Calculated properties

At the r²SCAN+D3(BJ) level, C2F3N [Cmc21] (at a pressure of 3 GPa) shows a volume of 12 Å³ per atom.
According to GGA-PBEsol, Ir2BiAsS2 [P21] has a volume of 18 Å³ per atom.
At the r²SCAN+D3(BJ) level, Ga2Si4O11 [P-1] shows a volume of 13 Å³ per atom.
According to HSE, Mg2Pb3S3Se2 [Imm2] (at 2 GPa) has a volume of 23 Å³ per atom.
At the r²SCAN level, LaCoSi [P4/nmm] shows a volume of 20 Å³ per atom.
At the rSCAN level, WMoPt2 [Cmmm] shows a volume of 15 Å³ per atom.
According to r²SCAN, BaVP2 [P4/nmm] (remark: doubtful) has a volume of 25 Å³ per atom.
As measured, ZrW2 (Fd-3m) has a volume of 18.36 Å³/atom (diffraction). According to BEEF-vdW, ZrW2 [P63/mmc] has a volume of 19 Å³ per atom.
At the GGA-PBEsol level, Mg3WPd12 [P4/mmm] (at a pressure of 12 GPa) shows a volume of 14 Å³ per atom.
According to BEEF-vdW, NaCN [R3m] has a volume of 17 Å³ per atom.
At the GGA-PBEsol level, YFe3B4O12 [R32] (at 16 GPa) shows a volume of 9 Å³ per atom.
At the MACE-MPA-0+D3(BJ) (machine-learned potential) level, NpO2F2 [R-3m] (+3% strain applied along the [11-20] axis) shows a volume of 16 Å³ per atom.
According to r²SCAN, Al3NbMo4 [P4/mmm] has a volume of 16 Å³ per atom.
According to DFT-LDA, Ga5Al3PSb7 [Pmm2] has a volume of 27 Å³ per atom.
According to GGA-PBEsol, K3Rb2AuO2Te [P-4m2] has a volume of 31 Å³ per atom.
At the GGA-PBEsol level, Ta2Pd3Au4 [C2/m] shows a volume of 16 Å³ per atom.
At the HSE level, Ta3W3Ti2 [Immm] shows a volume of 17 Å³ per atom.
At the GFN1-xTB (tight binding) level, Ga2AlP3 [Cm] (biaxial ε∥ = -1%, (010) plane) shows a volume of 22 Å³ per atom.
At the PET-OMat-S (machine-learned potential) level, Co6Cu3AlIn2 [C2/m] shows a volume of 13 Å³ per atom.
At the r²SCAN level, In3NAs2 [P3m1] (at a pressure of 2 GPa) shows a volume of 23 Å³ per atom.
According to r²SCAN, K2CdSiTe4 [I-42m] (biaxial ε∥ = +3%, (110) plane) has a volume of 35 Å³ per atom.
At the GGA-PBEsol level, Y2HfO5 [Cmcm] (biaxial ε∥ = +1.2%, (001) plane) shows a volume of 15 Å³ per atom.
At the HSE level, Sr3Ga3Ge2TaO14 [P321] (biaxial ε∥ = +3%, (0001) plane) shows a volume of 14 Å³ per atom.
At the PET-OMat-S (machine-learned potential) level, TiTa2Ge6 [C222] shows a volume of 16 Å³ per atom.
According to r²SCAN, Ta7Cr6 [R-3m] has a volume of 15 Å³ per atom.
At the rev-vdW-DF2 level, TiSn3S8 [P3m1] (-1% strain applied along the [1-100] axis) shows a volume of 22 Å³ per atom.
According to MACE-MPA-0 (machine-learned potential), Fe3Co3Pd4 [P3m1] has a volume of 13 Å³ per atom.
According to PET-MAD-S 1.6+D3(BJ) (machine-learned potential), Sc2InGaN4 [Ima2] (at 5 GPa) has a volume of 13 Å³ per atom.
According to r²SCAN, Mg7Se5Te2 [R3m] has a volume of 28 Å³ per atom.
At the MACE-MPA-0 (machine-learned potential) level, CuAgAs2O4 [P1] shows a volume of 17 Å³ per atom.
According to mBEEF, Mn6CN2 [P-31m] (at a pressure of 10 GPa) (remark: doubtful) has a volume of 9 Å³ per atom.
According to SevenNet-0 (machine-learned potential), In2Ga2As3Sb [Cm] has a volume of 28 Å³ per atom.